When LiCd2GaTe4 [I-42m, No. 121] is calculated with DFT-PBEsol, the mean electron mass is 0.12 m_e. When tin monoselenide [P21/m, No. 11] is calculated with hybrid DFT (HSE06) (remark: doubtful), the mean electron mass is 0.22 m_e. We ran DFT (LDA) on CsAg2AuS2 [C2/c, No. 15] (remark: doubtful) and found that its mean electron mass is 0.46 m_e. We ran MS0 on C12H8N2O4 [P-1, No. 2] (at p = 4 GPa) (remark: doubtful) and found that its mean electron mass is 0.88 m_e. When Mg8SSe7 [P3m1, No. 156] (-3% (0001) biaxial strain) is calculated with DFT-PBEsol, the mean electron mass is 0.20 m_e. When C14H12N2O4 [P-1] (at 6 GPa) is calculated with r2SCAN+D3(BJ) (remark: doubtful: two programs disagree under rVV10), the mean electron mass is 3.40 m_e. When Ba2GeSe4 [P21/m, No. 11] is calculated with DFT-PBEsol, the mean electron mass is 0.33 m_e. We ran HSE06+D3 on urea (CH4N2O) [P-421m] (at 1 GPa) and found that its mean electron mass is 0.78 m_e. When Au3Cu3P2S8 [P1, No. 1] (constrained to the Ag3Cu3P2S8 lattice) is calculated with DFT (r2SCAN), the mean electron mass is 0.35 m_e. When tetragonal zircon BiVO4 [I41/amd] (+2.4% biaxial strain in the (001) plane) is calculated with DFT (r2SCAN), the mean electron mass is 1.51 m_e. When rhombohedral BiFeO3 [R3c] (+5.4% shear strain between [1-100] and [11-20]) is calculated with DFT (r2SCAN), the mean electron mass is 3.83 m_e. We ran DFT-PBEsol on silicon [C2/m, No. 12] (+3.6% biaxial strain parallel to (010), zero out-of-plane strain) and found that its mean electron mass is 0.27 m_e. In the lab, unstrained Si (Fd-3m) shows an electron mass of 0.26 mₑ (a conductivity mass).